Experiment gives FeAu (P4/mmm) an ordered moment of 2.5 μB (film, for Fe). When FeAu (Pm-3m) is calculated with GAM (remark: not the ground state), the density of states within about 0.2 eV of the Fermi energy is 1.455 states/eV per atom, the spin polarization around the Fermi energy is -81.72 %, the maximum atom-resolved spin moment is 3.193 μB and the energy per atom referenced to the P4/mmm structure is 49.55 meV/atom.

When CsHI2 (I4/mcm) (uniaxial strain ε = -1.5% along [100]) is calculated with DFT (PBEsol), the hole eff. mass (directional harmonic avg.) is 0.912 m0, the ΔE vs. the undeformed cell is 0.290 meV/atom and the stress along the uniaxial loading direction (positive for tension) is -0.154 GPa.

We ran WC on CoGe2 (I4/mmm) and found that its formation energy from the elements is 0.2 eV atom⁻¹.

We ran rVV10 on CH3Cl (P21/c) and found that its mean atomic volume is 12 Å3/atom.

When MgZrZn (P4/nmm) is calculated with hybrid DFT (HSE06), the formation energy from the elements is -0.1 eV atom⁻¹.

We ran hybrid DFT (HSE06) on ScGaAl2N4 (C2/m) and found that its mean atomic volume is 9 Å3/atom.

We ran DFT (PBEsol) on FeNi3S4 (P-43m) and found that its mean atomic volume is 16 Å3/atom.

When HfIrSb (P-42m) is calculated with hybrid DFT (HSE06), the calculated band gap is 0.0 eV.

We ran DFT (r2SCAN) on Mg2Zn2SeTe3 (P-4m2) and found that its threshold energy for strong absorption (10 per micrometer) is 2.982 eV, its reflectance R at λ = 589 nm is 21.79 %, its refractive index at 589 nm is 2.751, its k at 589 nm is 0.001, its refractive index at 193 nm is 1.873 and its k at 193 nm is 2.271.

When Rb2KCu3P2 (R-3m) is calculated with HSE12, the calculated minimum direct band gap is 2.367 eV and the median energy of optical excitations is 4.837 eV.

We ran PET-OMat-S (machine-learned potential) on Y4Ni2ZnGa (R-3m) and found that its formation energy from the elements is -0.4 eV atom⁻¹.

When Y4Pd3Pt (P4/mmm) is calculated with MACE-MPA-0 (machine-learned potential), the bulk elastic modulus is 85 GPa.

When KLuTe4 (P4/nbm) is calculated with DFT (r2SCAN), the C33 is 36.69 GPa, the C44 is 12.12 GPa, the Poisson's ratio (Hill) is 0.246, the aggregate compressional wave velocity V_P is 3.018 km/s, the transverse sound velocity v_t of the polycrystalline aggregate is 1.753 km/s and the θ_D from elastic constants is 179.4 K.

Measurements on MoP2 (Cmc21) find a band gap of 0 eV (orthorhombic Cmc21, metallic, no gap). We ran DFT (LDA) on MoP2 (Cmc21) and found that its calculated band gap is 0.0 eV.

We ran HISS on Mg2CdZnO4 (P3m1) (+1.2% (0001) biaxial strain) and found that its electron band mass is 0.41 m0.

We ran DFT (PBEsol) on ZrGe2 (P6/mmm) and found that its formation energy from the elements is -0.2 eV atom⁻¹.

When Rb2TlCl5 (I4mm) is calculated with DFT (r2SCAN), the mean atomic volume is 34 Å3/atom.

We ran rSCAN on SrIr2P2 (I4/mmm) and found that its density of states within about 0.2 eV of the Fermi energy is 0.378 states/eV per atom.

We ran DFT (r2SCAN) on Ga5P2AsSb2 (Imm2) and found that its theoretical density is 5.043 g cm⁻³, its mean distance to the closest neighbouring atom is 2.465 Å, its cell length a is 4.079 Å, its lattice parameter b is 4.080 Å, its cell length c is 28.85 Å and its mean distance d_avg of the 4 nearest atoms from the Ga site is 2.501 Å.

We ran DFT (PBEsol) on Hf6RhPb2 (P-62m) (uniaxial strain ε = -1% along [0001]) and found that its mean atomic volume is 21 Å3/atom.

When ZrAg3 (Pm-3m) (in the VAg3 lattice) is calculated with DFT (r2SCAN), the density of states within about 0.2 eV of the Fermi energy is 1.295 states/eV per atom and the average Fermi velocity is 2.771 10⁵ m/s.

When HfN (P63/mmc) (started as NiAs type) is calculated with DFT (LDA) (remark: doubtful: it includes the strain energy of another functional's geometry), the energy per atom referenced to the P63/mmc structure is 347.7 meV/atom.

We ran hybrid DFT (HSE06) on Pd2NiSn4 (R-3m) (+3% uniaxial strain along [1-100]) and found that its mean atomic volume is 20 Å3/atom.

When In3Al2BAs6 (P3m1) is calculated with optPBE-vdW, the mean atomic volume is 25 Å3/atom.

When BiCN2F (Cmcm) is calculated with SevenNet-0 (machine-learned potential), the formation energy from the elements is -0.5 eV atom⁻¹.

We ran rSCAN on Mg3Al2S6 (R3) and found that its mean atomic volume is 23 Å3/atom.

When BaSn2Te3 (P-3m1) (33% unlike-species pairs, P3m1 ordering) is calculated with r2SCAN0 (remark: doubtful: it includes the strain energy of another functional's geometry), the energy measured from that of the P-3m1 ordering with an unlike-pair fraction of 33% is -2.303 meV/atom.

When CH6BF4N3 (R3m) is measured, the optical gap is 6.42 eV (UV transmission cut-off edge). We ran HSE06+D3 on CH6BF4N3 (R3m) and found that its calculated minimum direct band gap is 7.481 eV.

We ran hybrid DFT (HSE06) on MgCdHg4S6 (Cm) and found that its cell length a is 7.199 Å, its lattice parameter b is 12.47 Å, its cell length c is 6.787 Å, its theoretical density is 6.167 g cm⁻³, its mean distance to the closest neighbouring atom is 2.515 Å and its lattice angle β of the conventional cell is 90.01 degrees.

When Hf2CSe MAX phase is calculated with hybrid DFT (HSE06), the density of states within about 0.2 eV of the Fermi energy is 0.135 states/eV per atom.

In the lab, WS2 (phase not stated) shows a band gap of 1.4 eV (n-type, approximate value). When WS2 (Pa-3) is calculated with DFT (LDA), the calculated band gap is 0.0 eV.

We ran MGGAC on Ga5AlN6 (Pmm2) and found that its calculated band gap is 2.8 eV.